With DFT (r2SCAN), we obtain for Ag3Zn2Ga6 (space group R-3m) a modulus of rigidity of 15.8 GPa, a Young's modulus E of 44.5 GPa, a Poisson coefficient of 0.40, a density of 7.84 g/cc, a bulk modulus (K) of 74.9 GPa and a universal elastic anisotropy index of 7.8.
Calculations on orthorhombic MgRh₂Ir (space group Cmmm, #65) with DFT (r2SCAN) yield a modulus of rigidity of 113 GPa, a Young's modulus E of 292 GPa, a Poisson coefficient of 0.29, a density of 12.3 g/cc, a bulk modulus (K) of 227 GPa and a universal elastic anisotropy index of 0.93.
Calculations on tetragonal HfTiV₂Ge₂ (space group I4mm, #107) with DFT (r2SCAN) yield a modulus of rigidity of 77.0 GPa, a Young's modulus E of 196 GPa, a Poisson coefficient of 0.27, a density of 8.24 g/cc, a bulk modulus (K) of 141 GPa and a universal elastic anisotropy index of 2.7.
With DFT (r2SCAN), we obtain for Ba3PbO4 (space group C2/m) a modulus of rigidity of 25.9 GPa, a Young's modulus E of 67.6 GPa, a Poisson coefficient of 0.31, a density of 6.81 g/cc, a bulk modulus (K) of 56.9 GPa and a universal elastic anisotropy index of 0.13.
With DFT (r2SCAN), we obtain for monoclinic Ca₃Zr₂TaN₆ (space group C2/m, #12) a modulus of rigidity of 142 GPa, a Young's modulus E of 340 GPa, a Poisson coefficient of 0.20, a density of 6.14 g/cc, a bulk modulus (K) of 187 GPa and a universal elastic anisotropy index of 0.06.
With DFT (r2SCAN), we obtain for Y2CuS (space group Cmcm) a modulus of rigidity of 39.1 GPa, a Young's modulus E of 102 GPa, a Poisson coefficient of 0.30, a density of 5.27 g/cc, a bulk modulus (K) of 84.4 GPa and a universal elastic anisotropy index of 0.90.
With DFT (r2SCAN), we obtain for trigonal SrRh₂O₆ (space group P-31m, #162) a modulus of rigidity of 40.6 GPa, a Young's modulus E of 108 GPa, a Poisson coefficient of 0.32, a density of 5.21 g/cc, a bulk modulus (K) of 94.1 GPa and a universal elastic anisotropy index of 0.85.
With DFT (r2SCAN), we obtain for cubic TiMoCr₄ (space group F-43m, #216) a modulus of rigidity of 72.7 GPa, a Young's modulus E of 198 GPa, a Poisson coefficient of 0.36, a density of 7.46 g/cc, a bulk modulus (K) of 244 GPa and a universal elastic anisotropy index of 0.20.
As measured, Nb (Im-3m) has a shear modulus of 37 GPa, a Young's modulus of 103 GPa and a density of 8.6 g/cm³ (fibre). As measured, Nb (bcc, Im-3m) has a Poisson's ratio of 0.39 and a bulk modulus of 170.2 GPa. Calculations on cubic Nb (space group Fd-3m, #227) with DFT (r2SCAN) yield a modulus of rigidity of 47.8 GPa, a Young's modulus E of 131 GPa, a Poisson coefficient of 0.38, a density of 8.22 g/cc, a bulk modulus (K) of 176 GPa and a universal elastic anisotropy index of 0.07.
Calculations on hexagonal DyZnIn (space group P6₃/mmc, #194) with DFT (r2SCAN) yield a modulus of rigidity of 51.0 GPa, a Young's modulus E of 124 GPa, a Poisson coefficient of 0.22, a density of 8.49 g/cc, a bulk modulus (K) of 70.1 GPa and a universal elastic anisotropy index of 0.37.
Calculations on monoclinic Cs₄UO₂(CO₃)₃ (space group C2/c, #15) with DFT (r2SCAN) yield a modulus of rigidity of 10.5 GPa, a Young's modulus E of 27.7 GPa, a Poisson coefficient of 0.31, a density of 4.51 g/cc, a bulk modulus (K) of 23.0 GPa and a universal elastic anisotropy index of 0.60.
With DFT (r2SCAN), we obtain for orthorhombic NbCoAu (space group Cmcm, #63) a modulus of rigidity of 62.3 GPa, a Young's modulus E of 168 GPa, a Poisson coefficient of 0.34, a density of 12.6 g/cc, a bulk modulus (K) of 177 GPa and a universal elastic anisotropy index of 0.69.
Calculations on monoclinic Rb₂Mg₂S₃ (space group C2/m, #12) with r2SCAN+rVV10 yield a modulus of rigidity of 15.6 GPa, a Young's modulus E of 40.3 GPa, a Poisson coefficient of 0.29, a density of 2.76 g/cc, a bulk modulus (K) of 31.4 GPa and a universal elastic anisotropy index of 0.84.
Calculations on orthorhombic Ba₂BiZnO₅ (space group Cmc2₁, #36) with DFT (r2SCAN) yield a modulus of rigidity of 27.9 GPa, a Young's modulus E of 73.1 GPa, a Poisson coefficient of 0.31, a density of 6.98 g/cc, a bulk modulus (K) of 56.3 GPa and a universal elastic anisotropy index of 3.5.
With DFT (r2SCAN), we obtain for monoclinic Pd₈Ga₂As (space group C2/m, #12) a modulus of rigidity of 32.7 GPa, a Young's modulus E of 91.6 GPa, a Poisson coefficient of 0.40, a density of 10.6 g/cc, a bulk modulus (K) of 150 GPa and a universal elastic anisotropy index of 2.1.
Calculations on cubic Nd₄MgRu (space group F-43m, #216) with DFT (r2SCAN) yield a modulus of rigidity of 21.2 GPa, a Young's modulus E of 55.7 GPa, a Poisson coefficient of 0.32, a density of 6.65 g/cc, a bulk modulus (K) of 50.3 GPa and a universal elastic anisotropy index of 0.00.
With DFT (r2SCAN), we obtain for tetragonal La₂RuIr₃Si₄ (space group P-4m2, #115) a modulus of rigidity of 61.1 GPa, a Young's modulus E of 164 GPa, a Poisson coefficient of 0.34, a density of 10.1 g/cc, a bulk modulus (K) of 170 GPa and a universal elastic anisotropy index of 0.09.
With r2SCAN+rVV10, we obtain for trigonal Pt₃Rh₂Se₁₀ (space group P-3m1, #164) a modulus of rigidity of 29.3 GPa, a Young's modulus E of 74.6 GPa, a Poisson coefficient of 0.27, a density of 8.64 g/cc, a bulk modulus (K) of 39.8 GPa and a universal elastic anisotropy index of 2.3.
Calculations on cubic Zr₄BN₃ (space group Pm-3m, #221) with DFT (r2SCAN) yield a modulus of rigidity of 159 GPa, a Young's modulus E of 390 GPa, a Poisson coefficient of 0.22, a density of 6.87 g/cc, a bulk modulus (K) of 234 GPa and a universal elastic anisotropy index of 0.06.
Calculations on orthorhombic SrMg₂Ga (space group Cmcm, #63) with DFT (r2SCAN) yield a modulus of rigidity of 24.9 GPa, a Young's modulus E of 60.1 GPa, a Poisson coefficient of 0.21, a density of 3.23 g/cc, a bulk modulus (K) of 33.3 GPa and a universal elastic anisotropy index of 0.73.
Calculations on tetragonal ScAgIn₂ (space group P4/mmm, #123) with DFT (r2SCAN) yield a modulus of rigidity of 37.6 GPa, a Young's modulus E of 97.0 GPa, a Poisson coefficient of 0.29, a density of 7.56 g/cc, a bulk modulus (K) of 76.7 GPa and a universal elastic anisotropy index of 0.24.
As measured, FeO(OH) (Cmc21) has a density of 3.961 g/cm³ (lepidocrocite, X-ray). As measured, FeO(OH) (Pnma) has a bulk modulus of 111 GPa (compression to 24.5 GPa at room temperature). Calculations on lepidocrocite (FeO(OH)) (space group Cmc2₁, #36) with r2SCAN+U+rVV10 yield a modulus of rigidity of 51.4 GPa, a Young's modulus E of 132 GPa, a Poisson coefficient of 0.28, a density of 4.01 g/cc, a bulk modulus (K) of 89.6 GPa and a universal elastic anisotropy index of 2.4.
Calculations on La6As3P2Se (space group C2/m) with r2SCAN+rVV10 yield a modulus of rigidity of 45.6 GPa, a Young's modulus E of 114 GPa, a Poisson coefficient of 0.25, a density of 5.80 g/cc, a bulk modulus (K) of 75.4 GPa and a universal elastic anisotropy index of 0.91.
With DFT (r2SCAN), we obtain for tetragonal Ca₂Zn₄AlGe₃ (space group P-4m2, #115) a modulus of rigidity of 35.6 GPa, a Young's modulus E of 91.3 GPa, a Poisson coefficient of 0.28, a density of 5.16 g/cc, a bulk modulus (K) of 69.2 GPa and a universal elastic anisotropy index of 0.26.
Calculations on tetragonal Ti₂FeCoRh₂Al₂ (space group P-4m2, #115) with DFT (r2SCAN) yield a modulus of rigidity of 119 GPa, a Young's modulus E of 298 GPa, a Poisson coefficient of 0.25, a density of 7.43 g/cc, a bulk modulus (K) of 202 GPa and a universal elastic anisotropy index of 0.05.
In experiments on CaMgB6O8(OH)6·3H2O (P2/c), the density is 2.17 g/cm³ (hydroboracite, calculated from X-ray cell). With DFT (r2SCAN), we obtain for CaMgB6O8(OH)6·3H2O (space group P2/c) a modulus of rigidity of 29.1 GPa, a Young's modulus E of 72.8 GPa, a Poisson coefficient of 0.25, a density of 2.19 g/cc, a bulk modulus (K) of 46.4 GPa and a universal elastic anisotropy index of 1.0.
With r2SCAN+rVV10, we obtain for orthorhombic La₃ZnO (space group Imma, #74) a modulus of rigidity of 25.0 GPa, a Young's modulus E of 66.9 GPa, a Poisson coefficient of 0.34, a density of 6.66 g/cc, a bulk modulus (K) of 68.0 GPa and a universal elastic anisotropy index of 0.26.
With r2SCAN+rVV10, we obtain for CrSnSe3 (space group P21/m) a modulus of rigidity of 21.2 GPa, a Young's modulus E of 54.0 GPa, a Poisson coefficient of 0.27, a density of 5.78 g/cc, a bulk modulus (K) of 34.1 GPa and a universal elastic anisotropy index of 2.8.
Calculations on orthorhombic LaNiCuGa₅ (space group Imm2, #44) with DFT (r2SCAN) yield a modulus of rigidity of 46.8 GPa, a Young's modulus E of 120 GPa, a Poisson coefficient of 0.29, a density of 7.41 g/cc, a bulk modulus (K) of 93.2 GPa and a universal elastic anisotropy index of 0.32.
With r2SCAN+rVV10, we obtain for tetragonal WOBr₄ (space group I4, #79) a modulus of rigidity of 11.4 GPa, a Young's modulus E of 28.2 GPa, a Poisson coefficient of 0.24, a density of 5.50 g/cc, a bulk modulus (K) of 16.1 GPa and a universal elastic anisotropy index of 2.3.
In the lab, AgAlS2 (I-42d) shows a density of 3.94 g/cm³ (chalcopyrite). With DFT (r2SCAN), we obtain for chalcopyrite AgAlS2 (space group I-42d) a modulus of rigidity of 20.6 GPa, a Young's modulus E of 56.2 GPa, a Poisson coefficient of 0.37, a density of 3.89 g/cc, a bulk modulus (K) of 70.1 GPa and a universal elastic anisotropy index of 0.64.
Calculations on tetragonal CaCu₂F₈ (space group I422, #97) with DFT (r2SCAN) yield a modulus of rigidity of 7.0 GPa, a Young's modulus E of 19.8 GPa, a Poisson coefficient of 0.42, a density of 3.66 g/cc, a bulk modulus (K) of 38.4 GPa and a universal elastic anisotropy index of 13.